Compound	Symmetry	Theory	Remark	Magnetic moment [μB per atom]	expt.
CrSCl	F-43m	PBE	-	0.00	-
KMnVO4	#14	r2SCAN+U	-	0.00	-
CsLaTe4	#125	r2SCAN+rVV10	-	0.00	-
Ag2ZnSnS4	I-42m	r2SCAN+rVV10	-	0.00	-
delta-yttrium(II) hydride	#225	PBE	-	0.00	-
ScRu3B	#221	PBE	-	0.00	-
URhGe (uranium rhodium germanide)	#62	r2SCAN	-	0.00	saturation moment per atom 0.1357 μB (single crystal, 2 K, SQUID magnetometry)
Cs2BeCoO4	#216	r2SCAN	-	0.00	-
LaIr3	R-3m	r2SCAN	-	0.00	-
Ag6V2F9	#15	r2SCAN+U	the magnetic order is undecided	0.22	-
S2O7I6Cl4	#1	r2SCAN+D4	-	0.00	-
CaSbF7	#74	r2SCAN	-	0.00	-
KVP2S7	C2	r2SCAN	-	0.00	-
AgUF6	R-3	r2SCAN+U	the magnetic order is undecided	0.12	-
CeSF (cerium fluorosulfide)	#129	PBE	-	0.33	-
Pd3US4	#223	r2SCAN	-	0.31	-
CoCrF6	#14	r2SCAN+U	-	0.00	-
ordered Na1.5Li1.5AlF6	#230	PBE0	-	0.00	-
Cs2Mn2O3N	#146	r2SCAN+rVV10	-	0.00	-
VMnNi2Sb2	#160	r2SCAN	-	1.00	-
GaCrO2	#166	r2SCAN+U	-	0.00	-
Tl4SiS4	#216	PBE	-	0.00	-
La12Ni2Sn3	#139	r2SCAN	-	0.15	-
CsLaS2	#166	PBE	-	0.00	-
In2NF3	#122	HSE06	-	0.00	-
ordered MgTe0.25Se0.75	#186	r2SCANh	-	0.00	-
Tl3SbTe3	#160	r2SCAN+rVV10	-	0.00	-
CaLu4CoO8	#26	r2SCAN+U	the magnetic order is undecided	0.21	-
LiNbO3	P42/mnm	r2SCAN	-	0.00	-
RuSi4P4	P1	r2SCAN	-	0.00	-
Mn2FeZn	#129	r2SCAN	-	0.00	-
Li3Ni2NbO6	#12	r2SCAN+U	-	0.00	-